{"compound": "CuAu-type copper indium sulfide", "observed": "CuInS2 (chalcopyrite, I-42d): band gap 1.55 eV (single crystal, optical absorption)", "method": "DFT (r2SCAN)", "theoretical smallest direct gap [eV]": 0.350}
{"compound": "SNF₃", "space_group": "Pnma, orthorhombic", "system": "pressure: 2 GPa", "method": "HSE06+D3", "theoretical smallest direct gap [eV]": 6.393}
{"compound": "SrCuSeF", "space_group": "P4/nmm, tetragonal", "system": "+1.5% (001) biaxial strain", "observed": "SrCuSeF (P4/nmm): optical gap 2.8 eV (at an unstated temperature, by optical transmission, on a film)", "method": "PBEsol+D3(BJ)", "theoretical smallest direct gap [eV]": 1.462}
{"compound": "K₄ThO₄", "space_group": "C2/m, monoclinic", "method": "HSE03", "theoretical smallest direct gap [eV]": 2.448, "isotropic shear modulus μ (Hill approximation) [GPa]": 17.36, "E_VRH [GPa]": 43.75, "Hill-averaged Poisson ratio": 0.260, "longitudinal sound speed in the polycrystalline material [km/s]": 3.680, "shear sound speed (polycrystalline) [km/s]": 2.095}
{"compound": "rhombohedral BiAlO3", "space_group": "R3c", "method": "GW (G0W0 from HSE06)", "theoretical smallest direct gap [eV]": 4.452}
{"compound": "Pb4Sn3S7", "space_group": "R3m", "method": "hybrid DFT (HSE06)", "theoretical smallest direct gap [eV]": 0.312}
{"compound": "SrSnTi₂O₆", "space_group": "R3, rhombohedral", "system": "pressure: 4 GPa", "method": "r2SCAN+rVV10", "theoretical smallest direct gap [eV]": 2.344}
{"compound": "C₄H₉NO₃", "space_group": "P2₁2₁2₁, orthorhombic", "method": "DD-PBE0", "theoretical smallest direct gap [eV]": 9.419}
{"compound": "K2SrNb2O7", "space_group": "I4/mmm", "method": "DFT (LDA)", "theoretical smallest direct gap [eV]": 1.919}
{"compound": "C12H8AuN5O3", "space_group": "C2", "method": "r2SCANh", "theoretical smallest direct gap [eV]": 2.257}
{"compound": "KSeO2F", "space_group": "P21/m", "method": "PBEsol0", "theoretical smallest direct gap [eV]": 5.564}
{"compound": "C28H30O2S2", "space_group": "P-1", "method": "HSE06+D3(BJ)", "remark": "doubtful: the cell isn't fully relaxed", "theoretical smallest direct gap [eV]": 1.651, "hole eff. mass (directional harmonic avg.) [m0]": 2.407}
{"compound": "CaZnOTe", "space_group": "P63mc", "system": "on the lattice of SrZnOTe", "method": "hybrid DFT (HSE06)", "theoretical smallest direct gap [eV]": 2.505}
{"compound": "C₁₈H₁₄N₂S₄", "space_group": "P2₁/c, monoclinic", "method": "rVV10", "theoretical smallest direct gap [eV]": 2.300}
{"compound": "wurtz-kesterite Ag₂ZnSiS₄", "system": "uniaxial [001] strain of +1%", "observed": "unstrained Ag2ZnSiS4 (monoclinic, Pc): band gap 3.28 eV (direct)", "method": "DFT (r2SCAN)", "theoretical smallest direct gap [eV]": 2.344}
{"compound": "Li2Ga2O3Te", "space_group": "C2", "method": "DFT (PBEsol)", "theoretical smallest direct gap [eV]": 1.929}